Computed values

SG4 predicts that Au2SnSTe2 (P3m1, No. 156) has an average volume per atom of 23 Å³ per atom.
MACE-MPA-0 (machine-learned potential) predicts that YPdAg4 (R3m, No. 160) has an average volume per atom of 19 Å³ per atom.
Measurements on AlN (P63mc) find a volume of 10.43 Å³/atom (diffraction). CHGNet 0.3.0 (machine-learned potential) gives zinc-blende aluminum nitride an average volume per atom of 11 Å³ per atom.
GGA-PBEsol predicts that KTlSn2Br6 (R3, No. 146) has an average volume per atom of 36 Å³ per atom.
vdW-DF2 predicts that BaSrZn2SiAl (P3m1, No. 156) has an average volume per atom of 29 Å³ per atom.
HSE gives Na4ZnAsP (R3m, No. 160) an average volume per atom of 26 Å³ per atom.
MACE-MPA-0 (machine-learned potential) predicts that Be2CdZn2S5 (R3m, No. 160) has an average volume per atom of 19 Å³ per atom.
HISS predicts that CaCu2SiP (I4mm, No. 107) has an average volume per atom of 16 Å³ per atom.
In experiments on PtSe2 (P-3m1), the volume is 20.18 Å³/atom (diffraction). LDA gives 1T-platinum diselenide an average volume per atom of 20 Å³ per atom.
HISS predicts that CeNiO3 (R-3c, No. 167) (remark: doubtful) has an average volume per atom of 11 Å³ per atom.
HSE predicts that CoPt2 (Immm, No. 71) has an average volume per atom of 15 Å³ per atom.
MACE-MPA-0 (machine-learned potential) predicts that TiMo3Ru4 (P-6m2, No. 187) has an average volume per atom of 15 Å³ per atom.
When LuVO4 (I41/amd) at ambient pressure is measured, the volume is 12.80 Å³/atom (298 K, diffraction). GGA-PBEsol gives scheelite-type lutetium orthovanadate (I4_1/a, No. 88) (pressure: 5 GPa) an average volume per atom of 11 Å³ per atom.
Experiment gives unstrained Pt (Fm-3m) a volume of 15.08 Å³/atom (diffraction). MEAM (force field) gives platinum (Fm-3m, No. 225) (+2% axial strain in the [111] direction) an average volume per atom of 15 Å³ per atom.
rVV10 predicts that CaPb2Br5Cl (Cm) has an average volume per atom of 33 Å³ per atom.
r²SCAN predicts that YScIn2N4 (R-3m, No. 166) (pressure: 5 GPa) has an average volume per atom of 13 Å³ per atom.
r²SCAN predicts that Sr3CaRuN4 (P1) has an average volume per atom of 18 Å³ per atom.
When TaV2 (Fd-3m) is measured, the volume is 15.29 Å³/atom (diffraction). PET-MAD-S 1.6 (machine-learned potential) predicts that C15 TaV2 has an average volume per atom of 15 Å³ per atom.
AM05 predicts that YSc2GaO (P4/mmm) has an average volume per atom of 17 Å³ per atom.
PET-OMAD-S (machine-learned potential) gives Sc5GaN6 (Cm, No. 8) an average volume per atom of 14 Å³ per atom.
optB88-vdW gives HfNb2Mo (P4/mmm) an average volume per atom of 18 Å³ per atom.
In experiments on unstrained Sc2O3 (Ia-3), the volume is 11.96 Å³/atom (diffraction). r2SCAN+rVV10 predicts that B-type scandium oxide (-1.5% axial strain in the [001] direction) has an average volume per atom of 11 Å³ per atom.
When Cu3VS4 (P-43m) is measured, the volume is 19.59 Å³/atom (diffraction). r²SCAN gives Cu3VS4 (P-43m) an average volume per atom of 18 Å³ per atom.
r²SCAN gives Y4Rh4PbSi3 (I4mm, No. 107) an average volume per atom of 20 Å³ per atom.
B3LYP gives ZnB2GeO6 (R-3, No. 148) an average volume per atom of 9 Å³ per atom.
r²SCAN predicts that Zr5Ru3 (P4/mmm) (-1.5% uniaxial strain along [110]) has an average volume per atom of 19 Å³ per atom.
PET-OMat-S (machine-learned potential) predicts that Ti8Fe2ZnCd (I4/mmm, No. 139) (+1.5% axial strain in the [001] direction) has an average volume per atom of 16 Å³ per atom.
r²SCAN gives SiGe7 (P-4m2, No. 115) an average volume per atom of 22 Å³ per atom.
LDA gives cubic titanium trialuminide (+1% axial strain in the [110] direction) an average volume per atom of 15 Å³ per atom.
Experiment gives BeO (P63mc) a volume of 6.90 Å³/atom (diffraction). r²SCAN gives beryllium oxide (I4/m, No. 87) an average volume per atom of 8 Å³ per atom.
Experimentally, unstrained NaCdPO4 (Pna21) has a volume of 12.71 Å³/atom (diffraction). GGA-PBEsol gives sodium cadmium phosphate (I-4, No. 82) (+1.5% equibiaxial strain in (100)) an average volume per atom of 16 Å³ per atom.
PET-OMat-S (machine-learned potential) gives GaAl3N3As (Pm, No. 6) an average volume per atom of 13 Å³ per atom.